First-principles data

monoclinic GaAlBSb3 (Cm, no. 8); AK13; hole mass (harmonic mean over directions) 0.143 m_e
triclinic C14H20MnN2O10 (P-1, no. 2); rVV10; net magnetic moment 0.11 μB/atom
UPtSn (P-62m), +1.5% uniaxial strain along [1-100]; HSE06; density of states within about 0.2 eV of the Fermi level 0.375 states/eV per atom; spin polarisation near the Fermi level 62.91 %; largest spin moment on one atom 2.631 μB
trigonal Cd2Zn4S5Te (P3, no. 143); Stillinger-Weber (force field); volume 22.8 Å³/atom
monoclinic C6H2Cl2O4 (P21/c, no. 14), 6 GPa; HSE06+D3(BJ); computed band gap 1.71 eV
α-arsenic, 1 GPa; rev-vdW-DF2; volume 21.5 Å³/atom; vs experiment: As (R-3m) at ambient pressure: volume 21.52 Å³/atom (299 K, diffraction)
orthorhombic LaCoSn4 (Cmcm, no. 63); LDA; computed band gap 0.00 eV
orthorhombic Cr2TaMoC4 (Pmm2, no. 25), uniaxially strained by -1.5% along [010]; PBEsol; density of states within about 0.2 eV of the Fermi level 0.472 states/eV per atom; energy relative to the unstrained cell 5.224 meV/atom; uniaxial stress, positive in tension -11.42 GPa
rhombohedral Ta3Sb2 (R-3m, no. 166); r2SCAN; density 12.34 g/cm³; mean distance to the nearest neighbour 2.865 Å; lattice constant a 5.831 Å; lattice constant c 21.56 Å; mean distance from the Ta site to its 11 nearest neighbours 2.932 Å
rhombohedral Be2Mg3Se2Te3 (R3m, no. 160); PBEsol; computed band gap 1.33 eV
tetragonal Ag2FeCuP2O8 (P-4, no. 81), in the Ag2FeCuAs2O8 lattice; OFR2; density of states within about 0.4 eV of the Fermi level 0.194 states/eV per atom; spin polarisation near the Fermi level -89.54 %; largest spin moment on one atom 3.678 μB
Ga2TeSe (P63mc), -1.6% biaxial strain in the (0001) plane; PET-OMat-S+D3(BJ) (machine-learned potential) (remark: without LO-TO splitting); highest zone-center phonon frequency 292 cm-1
FrLiHgTe2 (I-4m2); PBEsol (remark: doubtful); mean electronic relative permittivity 8.381; long-wavelength refractive index (mean over directions) 2.895
orthorhombic Mn5PtPdNi3 (Amm2, no. 38); HSE12s; density of states within about 0.2 eV of the Fermi level 0.171 states/eV per atom; spin polarisation near the Fermi level 31.38 %; largest spin moment on one atom 4.245 μB
rhombohedral Co2CrGaO6 (R3, no. 146), -0.8% equibiaxial strain in (0001); HSE06; net magnetic moment 0.30 μB/atom
orthorhombic PbZn3Se3Te (Imm2, no. 44); r2SCAN; formation energy -0.59 eV/atom